crystal  space group  system  method  remark  result  measured
monoclinic VAu5  #10  +1.5% biaxial strain in the (001) plane  optB88-vdW  -  computed energy gap 0.00 eV  -
ScInO3  Pnma  -  DFT (r2SCAN)  -  enthalpy of formation -2.72 eV per atom  -
hexagonal Ba2AgCuAs2  #187  -  AM05  -  volume per atom 25.8 Å³ per atom  -
trigonal Ga2BP3  #156  -0.75% biaxial strain in the (0001) plane  TPSSh  -  computed direct band gap 1.675 eV  -
LiRhF4  Cmmm  +1.2% uniaxial strain along [010]  DFT (PBEsol)  without LO-TO splitting  highest phonon wavenumber at q = 0 (without LO–TO splitting) 561 cm^-1  -
rhombohedral Ga4AlNAs4  #160  -  MACE-MPA-0 (machine-learned potential)  without LO-TO splitting  highest phonon wavenumber at q = 0 (without LO–TO splitting) 635 cm^-1  -
YPbGe  Pm  -  vdW-DF3-opt1  doubtful  D(E) averaged from about 0.4 eV below to about 0.4 eV above EF 0.473 states/eV per atom  -
NaAgF2  P63/mmc  -  hybrid DFT (HSE06)  doubtful  hole conductivity effective mass (directional harmonic mean) 8.838 m_0  -
rhombohedral Pb3Sn2S3Se2  #160  -  rSCAN  doubtful: it includes the strain energy of another functional's geometry  enthalpy of formation -0.56 eV per atom  -
tetragonal CaEu5Zn4Ga2  #139  -  DFT (r2SCAN)  -  bulk modulus B0 38 GPa  -
orthorhombic ScCu4Ga  #65  -  DFT (r2SCAN)  -  intrinsic resistivity at 300 K 13.7 μΩ cm  -
monoclinic Cd2HgZnSe4  #8  -  hybrid DFT (HSE06)  -  d_min(Hg–first shell) 2.651 Å; largest Hg–ligand distance in the first coordination shell 2.667 Å  -
monoclinic In3GaP2Sb2  #8  -  DFT-LDA  doubtful: it includes the strain energy of another functional's geometry  enthalpy of formation -0.11 eV per atom  -
cubic Ti6GaSi  #200  -  DFT (PBEsol)  -  bulk modulus B0 133 GPa  -
trigonal TaPd2P2  #164  on the lattice of ZrPd2P2  r²SCAN+rVV10  -  D(E) averaged from about 0.2 eV below to about 0.2 eV above EF 0.509 states/eV per atom  -
orthorhombic WSbO4  #30  -  hybrid DFT (HSE06)  -  computed energy gap 0.00 eV  -
cubic Mo3Sb  #223  -  DFT (r2SCAN)  -  mass density 10.32 g/cm3; ⟨dNN⟩ 2.620 Å; length of lattice vector a 5.090 Å; mean distance between the antimony site and the 12 closest atoms 2.845 Å  -
orthorhombic yttrium hypocarbide (Y2C)  #63  -  DFT (r2SCAN)  -  volume per atom 23.6 Å³ per atom  Y2C (R-3m): volume 22.71 Å³/atom (diffraction)
orthorhombic Cs2PdS2  #71  -  r²SCAN+D3(BJ)-ATM  without LO-TO splitting  highest phonon wavenumber at q = 0 (without LO–TO splitting) 314 cm^-1  -
AgCuAl  P-3m1  on the lattice of PtCuAl  HSE12  -  computed energy gap 0.00 eV  -
tetragonal ZrRuRh2B  #123  -  LDA+SOC  doubtful: it includes the strain energy of another functional's geometry  enthalpy of formation -0.64 eV per atom  -
monoclinic Ag3Cd2BiO6  #12  -3% biaxial strain in the (010) plane  hybrid DFT (HSE06)  -  volume per atom 15.3 Å³ per atom  -
rhombohedral SrVF6  #166  +1% biaxial strain in the (11-20) plane  hybrid DFT (HSE06)  -  volume per atom 13.0 Å³ per atom  -
hexagonal BaAuAs  #187  -  hybrid DFT (HSE06)  -  D(E) averaged from about 0.4 eV below to about 0.4 eV above EF 0.089 states/eV per atom  -
Sn4GeSi3  Cm  -  PET-OMat-S (machine-learned potential)  -  bulk modulus B0 49 GPa  -
TaCu5  P4/mmm  -  WC  -  enthalpy of formation 0.06 eV per atom  -
monoclinic In3Se2S2  #12  -1.5% biaxial strain in the (001) plane  DFT (PBEsol)  without LO-TO splitting  highest phonon wavenumber at q = 0 (without LO–TO splitting) 233 cm^-1  -
orthorhombic Hg4Se3Te  #38  -  DFT-LDA  -  Voigt–Reuss–Hill shear modulus 14.14 GPa; polycrystalline Young's modulus (Hill) 39.00 GPa; highest phonon frequency at q = 0 for the cell used in the calculation 176.8 cm^-1; νH 0.379; polycrystalline longitudinal sound velocity 2.976 km s⁻¹; isotropic aggregate VS 1.314 km s⁻¹  -
211 MAX phase Ta2AlC  -  -2% biaxial strain in the (11-20) plane  hybrid DFT (HSE06)  without LO-TO splitting  highest phonon wavenumber at q = 0 (without LO–TO splitting) 730 cm^-1  -
monoclinic Ca2O2Br2Cl  #8  -  DFT-LDA  -  D(E) averaged from about 0.4 eV below to about 0.4 eV above EF 0.343 states/eV per atom; highest phonon frequency at q = 0 for the cell used in the calculation 1069 cm^-1  -
rhombohedral YAuSTe  #166  -  PET-OMAD-S (machine-learned potential)  -  volume per atom 24.6 Å³ per atom  -
hexagonal Ga2AlP3  #186  -  PET-OMat-S (machine-learned potential)  -  direction-averaged lattice contribution to the thermal conductivity at 300 K 49.25 W/mK; basal-plane (⊥ c) lattice thermal conductivity at T = 300 K 53.67 W/mK; lattice thermal conductivity in the c direction at 300 K 40.43 W/mK; κl,avg (300 K, no isotope scattering) 50.59 W/mK  -